Within AM05, rhombohedral AuGaSeTe (R3m) (ε_biax = +1% in the (0001) plane) is found to have a cell volume per atom of 28.6 Å³ per atom. Within GGA-PBE, monoclinic YScAlN3 (C2/m) (3 GPa) is found to have a cell volume per atom of 11.6 Å³ per atom. Within PBE+D3(BJ), Al3B5N8 (P3m1) is found to have a cell volume per atom of 9.7 Å³ per atom. Within r2SCAN meta-GGA, tetragonal MgB2H8 (P42nm) (ε_biax = -0.5% in the (100) plane) is found to have a cell volume per atom of 8.4 Å³ per atom. Within PET-OMat-S (machine-learned potential), orthorhombic HfCrN2 (Pmm2) is found to have a cell volume per atom of 10.0 Å³ per atom. In the lab, PtP2 (Pa-3) shows a volume of 15.40 Å³/atom (diffraction). Within SevenNet-l3i5 (machine-learned potential), pyrite-type PtP2 (Pa-3) is found to have a cell volume per atom of 15.9 Å³ per atom. Sr2BiTaO6 (Pmm2) (at 4 GPa) was studied in PET-OMat-S (machine-learned potential), where its cell volume per atom equals 16.4 Å³ per atom. Measurements on InN (P63mc) find a volume of 15.39 Å³/atom (diffraction). Within PET-OMat-S (machine-learned potential), rock salt indium nitride (Fm-3m) is found to have a cell volume per atom of 13.1 Å³ per atom. Within PET-OMat-S+D3(BJ) (machine-learned potential), monoclinic Al3BN4 (Pm) (8 GPa) is found to have a cell volume per atom of 8.9 Å³ per atom. tetragonal La3FeAl2O9 (P4/mmm) was studied in PET-OMat-S (machine-learned potential), where its cell volume per atom equals 11.2 Å³ per atom. Within r2SCAN meta-GGA, Ba2ZnGe2O7 (P-421m) is found to have a cell volume per atom of 16.3 Å³ per atom. Within GGA-PBE, orthorhombic In2Ga2SeTe3 (Fmm2) is found to have a cell volume per atom of 30.3 Å³ per atom. WMoSe4 (P-6m2) (+1.5% biaxial strain in the (0001) plane) was studied in GFN1-xTB (tight binding), where its cell volume per atom equals 19.9 Å³ per atom. KSr2Ni8Sn3 (Pnnm) was studied in GGA-PBE, where its cell volume per atom equals 19.8 Å³ per atom. monoclinic CdZnO2 (Cm) (ordered Cm structure with 50% unlike-atom pairs) was studied in r2SCAN meta-GGA, where its cell volume per atom equals 14.1 Å³ per atom. monoclinic InGaY2N4 (Pm) was studied in MACE-MPA-0 (machine-learned potential), where its cell volume per atom equals 16.2 Å³ per atom. orthorhombic TiV3O8 (Cmmm) was studied in GGA-PBEsol, where its cell volume per atom equals 9.8 Å³ per atom. Within PET-OMAD-S (machine-learned potential), NaCuSc2Te4 (P4/mmm) is found to have a cell volume per atom of 24.7 Å³ per atom. trigonal Pb2SnZr3O9 (P-3m1) was studied in SevenNet-0 (machine-learned potential), where its cell volume per atom equals 15.0 Å³ per atom. Within PET-OMAD-S (machine-learned potential), orthorhombic CuGaAsCl (I212121) (8 GPa) is found to have a cell volume per atom of 18.9 Å³ per atom. Within SCAN, monoclinic LaLuTa2O8 (P2) is found to have a cell volume per atom of 12.8 Å³ per atom. Within PET-OMAD-S (machine-learned potential), orthorhombic W2MoSi6 (C222) (ε_biax = +2.4% in the (100) plane) is found to have a cell volume per atom of 13.8 Å³ per atom. Experimentally, Sn (I41/amd) has a volume of 27.06 Å³/atom (298 K, diffraction). Within PET-OMAD-S (machine-learned potential), R8 tin is found to have a cell volume per atom of 30.5 Å³ per atom. orthorhombic Mg2CdO3 (Immm) (ε_biax = +3% in the (001) plane) was studied in PET-OMat-S+D3(BJ) (machine-learned potential), where its cell volume per atom equals 11.3 Å³ per atom. Experimentally, unstrained FeAs (Pnma) has a volume of 13.81 Å³/atom (diffraction). westerveldite (iron arsenide) (ε_biax = +1.5% in the (100) plane) was studied in SevenNet-l3i5 (machine-learned potential), where its cell volume per atom equals 13.6 Å³ per atom. Experiment gives IrO2 (P42/mnm) a volume of 10.68 Å³/atom (diffraction). Within GGA-PBE, rutile iridium oxide is found to have a cell volume per atom of 11.0 Å³ per atom. Within RPBE+D3, trigonal PbGeP2 (P3m1) is found to have a cell volume per atom of 28.2 Å³ per atom. cubic CuAg (Pm-3m) was studied in GGA-PBEsol, where its cell volume per atom equals 14.0 Å³ per atom. monoclinic GeSi2 (C2/m) (ε_biax = -3% in the (001) plane) was studied in Tersoff (force field), where its cell volume per atom equals 19.9 Å³ per atom. rhombohedral GaAlN2 (R-3m) was studied in DFT-LDA, where its cell volume per atom equals 8.7 Å³ per atom. In the lab, Al4C3 (R-3m) shows a volume of 11.42 Å³/atom (diffraction). rhombohedral aluminum carbide (R-3m) was studied in GGA-PBE, where its cell volume per atom equals 11.7 Å³ per atom. In the lab, unstrained TbH2 (Fm-3m) shows a volume of 12.03 Å³/atom (diffraction). Within CHGNet 0.3.0 (machine-learned potential), fluorite-type terbium dihydride (ε_biax = -0.75% in the (111) plane) (remark: not the ground state) is found to have a cell volume per atom of 11.9 Å³ per atom.